Calculated properties

Compound & Symmetry & experimental value & Theory & Computed band gap [eV] \\
\hline
AgAuBr2Cl2 & #15 & - & HSE06 with spin-orbit coupling & 1.6 \\
Ra2AsBr & #166 & - & HSE06 & 1.8 \\
alpha-BaZn2As2 & - & BaZn2As2 (tetragonal ThCr2Si2-type (beta), I4/mmm): band gap = 0.23 eV (ceramic, four-probe dc conductivity) & HSE06 & 0.8 \\
ScOF & #59 & - & HSE06 & 6.5 \\